First-principles data

1. Au2 Pb1 (space group Fd-3m), -0.8% (001) biaxial strain: r2SCAN softest optical mode frequency at q = 0 (negative if unstable) -26.14 cm⁻¹
2. Li3CuF6 (space group P21/c): PBE net spin moment 0.20 μB per atom
3. wurtzite ZnS (space group P63mc): r²SCAN+D4 volume 19.4 Å³ per atom; vs experiment: volume 19.81 Å³/atom (diffraction)
4. Pb1 Se2 Ta1 (space group P-6m2), pressure: 4 GPa: revPBE calculated band gap 0.00 eV; vs experiment: Pb1 Se2 Ta1 (P-6m2) at ambient pressure: band gap 0 eV (a metal, no gap)